[SevenNet-l3i5 (machine-learned potential)] TiMoN2 [P63/mmc], at 16 GPa (remark: without LO-TO splitting): top zone-centre optical mode = 649 1/cm
[PBEsol] La3In4Ge [I4/mcm], -0.75% biaxial strain in the (110) plane: density of states N(E) averaged over approximately EF ± 0.4 eV = 0.622 states/eV per atom, E_strain = 0.682 meV/atom, mean in-plane stress σ∥ (positive = tensile) = -0.420 GPa
[PBEsol] orthorhombic HfTiSiGe [Pmmm]: density of states N(E) averaged over approximately EF ± 0.2 eV = 0.534 states/eV per atom
[PBEsol] monoclinic AlGa₂NAs₂ [Cm]: ΔEf = -0.35 eV atom⁻¹
[PET-MAD-S 1.6 (machine-learned potential)] orthorhombic NiPtGeSi [Pmn2₁], biaxially strained by +2.4% in the (100) plane: average volume per atom = 14.5 Å^3/atom
[PBEsol] monoclinic Y₄N₃F₃ [C2]: volumetric mass density = 4.901 g/cm^3, mean nearest-neighbor separation = 2.240 Å, length of lattice vector a = 11.21 Å, b-axis length = 5.338 Å, unit-cell parameter c = 5.902 Å, conventional unit cell angle β = 119.3 degrees
[LDA] tetragonal Ga₂Ni₂N [P4/mmm]: density of states N(E) averaged over approximately EF ± 0.2 eV = 0.552 states/eV per atom
[PET-OMat-S (machine-learned potential)] 4H-carborundum [P6₃mc]: average volume per atom = 10.5 Å^3/atom; vs experimental value: SiC (R3m): volume = 10.33 Å³/atom (diffraction)
[PET-MAD-S 1.6 (machine-learned potential)] SiO2 [P1], +1% biaxial strain in the (001) plane, other dimensions held: E_strain = 1.568 meV/atom, mean in-plane stress σ∥ (positive = tensile) = 1.446 GPa
[WC] tetragonal Sn₄PbS₅ [I4/mmm], biaxially strained by +1.6% in the (001) plane: average volume per atom = 25.3 Å^3/atom
[PBE+U] trigonal CoMgO₂ [P3m1] (remark: not the ground state): total magnetic moment per atom = 0.75 μB/atom
[LAK] hexagonal RuMnAs [P-62m], biaxially strained by +1.5% in the (0001) plane: density of states N(E) averaged over approximately EF ± 0.2 eV = 0.404 states/eV per atom, spin polarization near EF = 29.28 %, maximum local spin moment = 4.031 Bohr magnetons, E_strain = 3.469 meV/atom, mean in-plane stress σ∥ (positive = tensile) = 0.700 GPa
[r2SCAN] MgCd2ZnS4 [P3m1], +1% uniaxial strain along [1-100]: conduction-band effective mass = 0.20 m₀
[PET-OMAD-S (machine-learned potential)] TiNbSi4 [F222]: average volume per atom = 14.1 Å^3/atom
[PBE+U] Pb2CuTeO6 [I4/m], +2% biaxial strain in the (001) plane, other dimensions held: total magnetic moment per atom = 0.10 μB/atom
[PBEsol] orthorhombic Co₃Fe [Pmm2]: density of states N(E) averaged over approximately EF ± 0.2 eV = 1.151 states/eV per atom, mean Fermi speed = 2.173 10⁵ m/s, spin polarization near EF = -42.87 %, maximum local spin moment = 2.327 Bohr magnetons